CdHgZn2Se4 (Cm), +2% uniaxial strain along [100]
functional: PET-MAD-S 1.6+D3(BJ) (machine-learned potential)
average volume per atom: 25.6 Å3/atom

Sr2HfTe4 (Pbam)
functional: r2SCAN meta-GGA
average volume per atom: 35.3 Å3/atom

HfTiNi₂Ge₄ (P4mm), at a pressure of 10 GPa
functional: DFT (PBEsol)
average volume per atom: 13.9 Å3/atom

TaNbSb₂ (Pmm2)
functional: DFT (PBEsol)
average volume per atom: 20.7 Å3/atom

PbSc₂SnO₆ (R3)
functional: r2SCAN+rVV10
average volume per atom: 12.9 Å3/atom

Zn₈SeTe₇ (P3m1), biaxially strained by -2% in the (101̄0) plane
functional: PET-OMAD-S (machine-learned potential)
average volume per atom: 26.7 Å3/atom

KInS (P2₁/m)
functional: r2SCAN meta-GGA
average volume per atom: 30.5 Å3/atom

TiCu₂Al (P2/m)
functional: SevenNet-l3i5 (machine-learned potential)
average volume per atom: 14.1 Å3/atom
measured: TiCu2Al (Fm-3m): volume = 13.66 Å³/atom (diffraction)

Mg₂Cd₂S₃Te (Cmmm)
functional: PET-OMat-S (machine-learned potential)
average volume per atom: 21.7 Å3/atom

ZnSbP (P1)
functional: SG4
average volume per atom: 21.7 Å3/atom

O (Cmcm)
functional: SCAN+rVV10
average volume per atom: 10.9 Å3/atom

L12 VNi₃
functional: HSE06 hybrid DFT
average volume per atom: 11.1 Å3/atom
measured: VNi3 (I4/mmm): volume = 11.14 Å³/atom (diffraction)

Ta₂W₂Ag (I4/mmm)
functional: HSE06 hybrid DFT
average volume per atom: 17.1 Å3/atom

Li₂TlPO₄ (I4̄2m)
functional: AM05
average volume per atom: 12.6 Å3/atom

wadsleyite (Mg2SiO4) (Imma)
functional: DFT (PBEsol)
average volume per atom: 9.7 Å3/atom
measured: volume = 9.63 Å³/atom (diffraction)

Zr5MoSi4 (P4/m)
functional: DFT-LDA
average volume per atom: 17.2 Å3/atom

Mg₂InHf₃Ir₆ (Immm)
functional: PET-OMat-S (machine-learned potential)
average volume per atom: 16.6 Å3/atom

AgCNS (Pnnm), -0.75% biaxial strain in the (001) plane
functional: HSE06 hybrid DFT
average volume per atom: 21.9 Å3/atom
measured: unstrained AgCNS (Pnnm): volume = 20.16 Å³/atom (diffraction)

Cd₂ZnSe₃ (Cmc2₁)
functional: r2SCAN meta-GGA
average volume per atom: 26.7 Å3/atom

Au₂InO₄ (I4₁/a)
functional: HSE06 hybrid DFT
average volume per atom: 12.4 Å3/atom

Ba2SeTe (R-3m)
functional: MS0
average volume per atom: 40.4 Å3/atom

HgAlGaSe2 (C2/m)
functional: SevenNet-0 (machine-learned potential)
remark: doubtful: it relaxed to a cell whose proportions differ from the given one's by over 8%
average volume per atom: 31.4 Å3/atom

LaNi3Zn2 (P6/mmm)
functional: BEEF-vdW
average volume per atom: 16.0 Å3/atom

ZnGa2Te4 (P-42m)
functional: MACE-MPA-0 (machine-learned potential)
average volume per atom: 31.7 Å3/atom